DFT results

With r2SCAN meta-GGA, we obtain for Be1 Ir2 Si1 (111) (space group Fm-3m) a surface energy σ of 1.82 J/m².

Calculations on a neutral N vacancy in rock-salt YN (space group Fm-3m) (N-rich) with r2SCAN meta-GGA yield a formation energy of 2.89 eV.

With the study of a defect (r2SCAN+rVV10, against HSE06's band edges), we obtain for Cr on the Sn site (CrSn) in As1 Mg1 P1 Sn1 (space group I2_12_12_1) a ΔEf of the defect at midgap under optimal growth conditions for its formation of 1.98 eV.

With HSE06 hybrid DFT, we obtain for Cu1 Ga1 Hg2 Te4 (space group I-4) a calculated energy gap of 0.55 eV.

With r2SCAN meta-GGA, we obtain for Cd1 Tl1 Zr2 (space group Cmmm) a total magnetic moment per atom of 0.00 μ_B/atom.

With r2SCAN meta-GGA, we obtain for Ga3 Nb1 Zn3 (space group R-3m) a calculated density of 7.07 g cm⁻³, a decomposition energy (negative if stable) of -2 meV atom⁻¹, an atomization energy per atom of 2.97 eV atom⁻¹ and a N(EF) of 0.20 per eV per atom.

With r2SCAN meta-GGA, we obtain for Cu2 Sn1 Y2 (space group P4/mbm) a volume of 21.0 A^3/atom.

As measured, BiF3 (cubic, Fm-3m) has a density of 8.3 g/cm³ (298 K). As measured, BiF3 (phase not stated) has a cohesive energy of 3.47 eV per atom (heats of formation). With r2SCAN meta-GGA, we obtain for BiF3 (bismuth trifluoride) (space group Pnma) a calculated density of 7.94 g cm⁻³, a decomposition energy (negative if stable) of -314 meV atom⁻¹ and an atomization energy per atom of 3.84 eV atom⁻¹.

With HSE06 hybrid DFT, we obtain for Ho2 Mg1 O4 (space group Fd-3m) an E_f of -3.30 eV atom⁻¹.

With HSEsol, we obtain for SrZrSe3 (strontium zirconium selenide) (space group Pnma) a volume of 25.1 A^3/atom.

Calculations on pyrochlore lutetium titanate with HSE06 hybrid DFT yield a calculated smallest valence-to-conduction band separation at the same k-point of 4.39 eV and a calculated electronic band gap Eg with SOC included of 4.34 eV.

Calculations on ZrGeO4 (space group I41/a) with G0W0 with the Bethe-Salpeter equation (from r2SCAN) yield a G0W0-BSE energy of the first direct exciton of 5.77 eV and a calculated exciton binding energy included in the optical gap of 0.67 eV.

With r2SCAN meta-GGA, we obtain for In2 S8 Zn5 (213) (space group I-4m2) a surface energy σ of 0.63 J/m².

Calculations on YRuSi (space group Pnma) with r2SCAN meta-GGA yield a minimum anti-site pair energy of 2.61 eV.

With r2SCAN+U, we obtain for Fe7 Mn1 O32 P8 (space group Pm) (remark: the magnetic order is undecided) a maximum on-site magnetic moment of 3.98 μ_B, a magnetization of 0.02 T and an energy of the lowest non-ferromagnetic order relative to the ferromagnetic state of -50 meV per magnetic atom.

Calculations on CdZn3S4 (space group P-43m) with r2SCAN meta-GGA yield a volume of 20.9 A^3/atom.

Calculations on As3 Sb1 Te6 (20-5) (space group P2_1/m) with r2SCAN+rVV10 yield a surface energy σ of 0.21 J/m².

Calculations on Fe1 In24 S36 Si11 (space group P1) with r2SCAN+rVV10 yield a calculated energy gap of 0.77 eV.

Calculations on Al1 Fe5 (space group C2/m) with r2SCAN meta-GGA yield an E_f of -0.10 eV atom⁻¹.

Experimentally, Ta2N (P-31m) has a formation enthalpy of -270.7 kJ/mol (298.15 K, combustion bomb calorimetry). With r2SCAN meta-GGA, we obtain for Ta2N (ditantalum nitride) (space group P-31m) an E_f of -1.03 eV atom⁻¹.

With HSE06 hybrid DFT, we obtain for Ba1 Cu1 N1 (space group C2/c) a calculated energy gap of 0.56 eV.

With r2SCANh, we obtain for Ca15SnGe16O48 (space group Cm) a calculated energy gap of 1.94 eV.

Calculations on Ba1 Ni2 Zn1 (space group Pmma) with r2SCAN meta-GGA yield a volume of 20.2 A^3/atom.

With r2SCAN meta-GGA, we obtain for Sc6 Se3 Te1 (100) (space group P2_1/m) a WF of 3.45 eV.

Calculations on Pb3 Sn1 Te4 (01-15) (space group R-3m) with RPBE yield a DFT (RPBE) adsorption energy for O* of 1.62 eV, a CO adsorption energy (RPBE) of 0.00 eV and an O adsorption energy minus CO adsorption energy (RPBE) of 1.62 eV.

With r2SCAN meta-GGA, we obtain for Al1 Si2 Zr2 (201) (space group P4/mbm) a surface energy σ of 1.35 J/m².

Calculations on orthorhombic lanthanum scandate (100) (space group Pnma) with r2SCAN+rVV10 yield a semilocal EA of 1.77 eV and a semilocal IP of 6.27 eV.

Calculations on Ca2 Ga1 O6 Re1 (space group P2_1/c) with r2SCAN meta-GGA yield an E_f of -2.47 eV atom⁻¹.

Calculations on In5SnSb3Te (space group P1) with r2SCAN meta-GGA yield a minimum anti-site pair energy of 0.07 eV.

Calculations on Cd1 Na1 Tb1 Te3 (space group Cmcm) with r2SCAN+rVV10 yield a rigidity modulus of 12 GPa and a Young's modulus (Y) of 32 GPa.

With r2SCAN meta-GGA, we obtain for Cu2 Ge1 S2 Se1 (010) (space group Cmc2_1) a surface energy σ of 0.34 J/m².

Calculations on Ge1 Sb4 Se4 (space group P-3m1) with r2SCAN meta-GGA yield a volume of 28.8 A^3/atom.